[RPBE] BAlNP in Pmc2_1, no. 26: calculated VBM–CBM gap = 0.8 eV
[HSE06@PBE] InGaAlP3 in Imm2, no. 44, at the lattice parameters of InGaAlAs3: calculated VBM–CBM gap = 1.6 eV
[LDA] GeSi3O8 in Cmmm, +3% biaxial strain in the (010) plane: calculated VBM–CBM gap = 2.8 eV
[PBEsol] Sn2GeSi3As8 in Pm: calculated VBM–CBM gap = 0.0 eV
[HSE06] SnMoSe4 in P2/m: calculated VBM–CBM gap = 0.0 eV
[HSE06@PBE] GaAlAsSb in Pmm2, no. 25 (remark: doubtful: the step to a band edge, which was taken from another method's bands, may not hold here): calculated VBM–CBM gap = 0.6 eV
[PBE] Cd2MnS2Se in P3m1 (remark: not the ground state): calculated VBM–CBM gap = 0.4 eV
[PBE0@PBE] HfZrO4 in Cmmm, +3% biaxial strain in the (001) plane, other dimensions held: calculated VBM–CBM gap = 6.2 eV
[PW91] MnFeCo6 in Fm-3m, no. 225: calculated VBM–CBM gap = 0.0 eV
[HSEsol] CaCdSnH2 in P3m1, no. 156: calculated VBM–CBM gap = 0.0 eV
[GW (G0W0 from PBEsol)] InAlO3 in P6_3/mmc, no. 194, at a pressure of 3 GPa: calculated VBM–CBM gap = 4.2 eV
[HSE06@PBE] ZrMo2O8 in P-3m1, +1.5% biaxial strain in the (0001) plane: calculated VBM–CBM gap = 4.9 eV
[PBE0] Zr3N4 in I-43d, no. 220: calculated VBM–CBM gap = 3.3 eV; vs observed: Zr3N4 (cubic (c-Zr3N4), I-43d): band gap = 1.6 eV
[GW (G0W0 from LDA)] MgO: calculated VBM–CBM gap = 7.2 eV; vs observed: band gap = 7.7 eV (rock salt)
[PBE] CsTlF3 in Fm-3m, +0.8% biaxial strain in the (110) plane: calculated VBM–CBM gap = 2.2 eV
[PBEsol] TlInAsBr in Fmmm, +2% biaxial strain in the (100) plane: calculated VBM–CBM gap = 0.0 eV
[HSE06@PBE] Al6PAs5 in Pm, no. 6, (001) plane strained biaxially by -4.5%: calculated VBM–CBM gap = 1.5 eV
[PBE] Li2CuTi in P4/mmm, at 16 GPa: calculated VBM–CBM gap = 0.0 eV
[LDA] Pd4GeSi3 in P2_1/m, no. 11: calculated VBM–CBM gap = 0.0 eV
[LDA] K3InCl6 in Fm-3m, no. 225, at a pressure of 1.5 GPa: calculated VBM–CBM gap = 3.8 eV
[GW (G0W0 from PBE)] rock salt GeTe (remark: doubtful: the gap is so narrow that the bands may be crossed or inverted): calculated VBM–CBM gap = 0.1 eV; vs observed: GeTe (amorphous): optical gap = 0.52 eV (298 K, photon energy where absorption coefficient is 100 cm-1)
[r2SCAN] Ga2AlSbAs2 in Cm, +1% biaxial strain in the (001) plane: calculated VBM–CBM gap = 1.0 eV
[r2SCAN] BaHfTi2O7 in Imma, no. 74, at a pressure of 12 GPa: calculated VBM–CBM gap = 3.1 eV
[HSE06@PBE] ilmenite-type ZnSnO3 in R-3, +1% biaxial strain in the (0001) plane: calculated VBM–CBM gap = 3.1 eV; vs observed: unstrained ZnSnO3 (R-3): optical gap = 3.7 eV (at an unstated temperature, by optical absorption)